Computed values

## NaAgI₂ in Cmmm
DD-RSH-CAM with spin-orbit coupling results
computed energy band gap: 3.30 eV

## CsLiWO4 in R3
PBE results
D_calc: 4.27 g cm⁻³
E_hull (compound itself excluded from the hull): -53 meV atom⁻¹
E_coh: 5.61 eV/atom

## SrPb₃Mn₄O₄(BO₃)₄ in Pm
r2SCAN+U results
atomic volume: 12.2 Å^3/atom

## Mn2(BF4)F3 in C2
r2SCAN+U results
magnetic moment: 0.00 μ_B/atom

## SrPd2Ge in R-3m
r2SCAN results
magnetic moment: 0.00 μ_B/atom

## chromium antimony triselenide in Pnma
r2SCAN results
magnetic moment: 0.60 μ_B/atom
experiment: net moment = 0.6 μB/atom (at 1.8 K, by magnetometry, on a polycrystal)

## LiTiReO₆ in P312
r2SCAN results
atomic volume: 11.2 Å^3/atom

## NpCoC₂ in Amm2
r2SCAN results
D_calc: 10.72 g cm⁻³
E_hull (compound itself excluded from the hull): -33 meV atom⁻¹
E_coh: 6.30 eV/atom
D(EF): 0.40 per eV per atom

## Na₆MgSi₈ in Pa3̄
r2SCAN results
atomic volume: 26.0 Å^3/atom

## cubic thallium iodide
PBE results
atomic volume: 39.3 Å^3/atom
experiment: volume = 36.99 Å³/atom (diffraction)

## RbTi2HTe2 in P4/mmm
r2SCAN+rVV10 results
largest atomic magnetic moment: 0.08 μ_B
magnetization: 0.02 T
unsigned degree of spin polarisation at EF: 14 %

## YB4 in P4/mbm, no spin
r2SCAN results
atomic volume: 10.1 Å^3/atom
experiment: YB4 (P4/mbm): volume = 10.16 Å³/atom (diffraction)

## BaInSn in Pnma
r2SCAN results
D_calc: 5.85 g cm⁻³
E_coh: 3.20 eV/atom
D(EF): 0.38 per eV per atom

## CsSeH in I4/m
r2SCAN results
magnetic moment: 0.00 μ_B/atom

## K₂BaPt₂Te₄ in Immm
r2SCAN+rVV10 results
magnetic moment: 0.00 μ_B/atom

## NaTlPb₂ in P4/mmm
r2SCAN results
heat of formation: -0.13 eV/atom

## stibine in P2₁3
r2SCAN+D4 results
atomic volume: 17.8 Å^3/atom

## KNa₂Sb in Fm3̄m
PBE results
D_calc: 2.90 g cm⁻³
E_hull (compound itself excluded from the hull): 5 meV atom⁻¹
E_coh: 1.87 eV/atom

## cesium lead iodide dibromide in P4/mmm
r2SCAN+rVV10 results
heat of formation: -1.34 eV/atom

## LiFeScS₃ in P6₃22
r2SCAN results
D_calc: 3.32 g cm⁻³
E_hull (compound itself excluded from the hull): 64 meV atom⁻¹
E_coh: 4.66 eV/atom

## Rb₂NiP₂ in Cmcm
r2SCAN results
computed energy band gap: 0.76 eV

## SrZn₂F₂ in P3̄m1
r2SCAN results
computed energy band gap: 0.00 eV

## NiAlO₂ in R3̄m
r2SCAN results
heat of formation: -2.24 eV/atom

## (SOCl₂)(PO₂Cl₃) in Cm
r2SCAN+D4 results
atomic volume: 27.8 Å^3/atom

## selenium oxybromide in P1̄
r2SCAN+D4 results
D_calc: 3.73 g cm⁻³
E_hull (compound itself excluded from the hull): 32 meV atom⁻¹
experiment: SeOBr2 (phase not stated): density = 3.5 g/cm³

## CsKHg2I6 in C2221
PBE results
D_calc: 2.41 g cm⁻³
E_hull (compound itself excluded from the hull): 35 meV atom⁻¹
E_coh: 1.77 eV/atom

## Tl₂AlF₅ in P4/mmm
r2SCAN results
D_calc: 7.08 g cm⁻³
E_hull (compound itself excluded from the hull): 64 meV atom⁻¹
E_coh: 4.38 eV/atom

## Li₃MgIr₂Sb₂ in I4̄2d
PBE results
D_calc: 8.72 g cm⁻³
E_hull (compound itself excluded from the hull): 67 meV atom⁻¹
E_coh: 3.72 eV/atom
D(EF): 0.47 per eV per atom

## Ag3BiCl6 in R-3
DD-RSH-CAM with spin-orbit coupling results
computed energy band gap: 3.87 eV

## RbFeF₃ in Cmmm
PBEsol+U+V results
fraction of d character at the top of the valence band in PBEsol+U+V: 80 %
mean linear-response U: 6.75 eV
linear-response inter-site V averaged over the ligands: 1.32 eV

## Ba₂Ni₃F₁₅ in P1
r2SCAN+U results
remark: the magnetic order is undecided
magnetic moment: 0.05 μ_B/atom

## Li4Ag2Ga in Cmmm
r2SCAN+rVV10 results
magnetic moment: 0.00 μ_B/atom